Calculated properties

r2SCAN+rVV10 gives cotunnite-type CaCl$_{2}$ a static relative permittivity of 12.8. Experiment gives CaCl2 (deformed rutile, Pnnm) a static permittivity of 10.5.
r2SCAN gives CsGeF$_{3}$ (space group P2$_{1}$/m, monoclinic) a static relative permittivity of 5.1.
r2SCAN gives Ba$_{2}$CaF$_{6}$ (space group I4/mmm, tetragonal) a static relative permittivity of 9.3.
r2SCAN+rVV10 predicts that α-ZrNI (space group Pmmn, orthorhombic) has a static relative permittivity of 15.6.
r2SCAN+rVV10 gives Zn$_{4}$B$_{6}$O$_{13}$ (space group I-43m, cubic) a static relative permittivity of 7.3. In the lab, it shows a static permittivity of 6.8 (polycrystal, 293 K, impedance spectroscopy at 1 MHz).
r2SCAN predicts that elpasolite K2LiScF6 (space group Fm-3m) has a static relative permittivity of 8.6.
r2SCAN predicts that CuSCN (space group P6$_{3}$mc, hexagonal) has a static relative permittivity of 5.3.
r2SCAN+rVV10 gives ThCu$_{2}$P$_{2}$ (space group P-3m1, trigonal) a static relative permittivity of 29.8.
r2SCAN+rVV10 predicts that CsBi$_{3}$S$_{5}$ (space group Pnma, orthorhombic) has a static relative permittivity of 34.6.
r2SCAN+rVV10 predicts that LuSBr (space group Pmmn, orthorhombic) has a static relative permittivity of 9.6.
r2SCAN+rVV10 predicts that TlHgF$_{2}$ (space group C2/m, monoclinic) has a static relative permittivity of 13.4.
r2SCAN+rVV10 predicts that Rb$_{2}$MgCl$_{4}$ (space group I4/mmm, tetragonal) has a static relative permittivity of 6.2.
r2SCAN predicts that KGe$_{3}$NbO$_{9}$ (space group P-6c2, hexagonal) has a static relative permittivity of 10.5.
r2SCAN gives Rb$_{5}$LaO$_{4}$ (space group Pmmn, orthorhombic) a static relative permittivity of 8.3.
r2SCAN+D4 gives LaTeBr (space group Pmmn) a static relative permittivity of 12.1.
r2SCAN predicts that LiBe2AlS4 (space group I-4) has a static relative permittivity of 7.1.
r2SCAN predicts that LiScS$_{2}$ (space group R-3m, rhombohedral) has a static relative permittivity of 19.2.
r2SCAN+rVV10 gives TlErP$_{2}$Se$_{6}$ (space group P2$_{1}$, monoclinic) a static relative permittivity of 12.5.
r2SCAN predicts that Ra$_{2}$ZnF$_{6}$ (space group Fm-3m, cubic) has a static relative permittivity of 13.7.
r2SCAN+rVV10 gives rhombohedral CsGeBr$_{3}$ (space group R3m, rhombohedral) a static relative permittivity of 13.8.
r2SCAN+rVV10 predicts that ordered Sn$_{0.5}$Ge$_{0.5}$Te (space group P2$_{1}$/m, monoclinic) has a static relative permittivity of 30.4.
r2SCAN gives CsNaO2 (space group P63/mmc) a static relative permittivity of 9.5.
r2SCAN predicts that YB$_{3}$O$_{6}$ (space group Ibam, orthorhombic) has a static relative permittivity of 8.2.
r2SCAN predicts that Na$_{5}$LuW$_{4}$O$_{16}$ (space group C2/m, monoclinic) has a static relative permittivity of 6.5.
r2SCAN gives ZrSn$_{2}$O$_{6}$ (space group Pnnm, orthorhombic) a static relative permittivity of 15.7.
r2SCAN gives CsNaPb$_{2}$Te$_{3}$ (space group R3m, rhombohedral) a static relative permittivity of 35.8.
HSE06 gives ZnSeO$_{3}$ (space group Pnma, orthorhombic) a static relative permittivity of 17.0.
r2SCAN+rVV10 predicts that Lu$_{2}$CdTe$_{4}$ (space group Fd-3m, cubic) has a static relative permittivity of 14.4.
r2SCAN gives calciotantite (CaTa$_{4}$O$_{11}$) a static relative permittivity of 37.7. In the lab, it shows a static permittivity of 30 (in the basal plane, LCR meter).
r2SCAN+rVV10 gives B$_{2}$O$_{3}$ (space group C2, monoclinic) a static relative permittivity of 3.7. When B2O3 (amorphous) is measured, the static permittivity is 3.2 (trace sodium oxide impurity).
r2SCAN+rVV10 predicts that TeCl (space group C2/m, monoclinic) has a static relative permittivity of 42.9.
HSE06 predicts that cubic RbMgF$_{3}$ has a static relative permittivity of 6.3.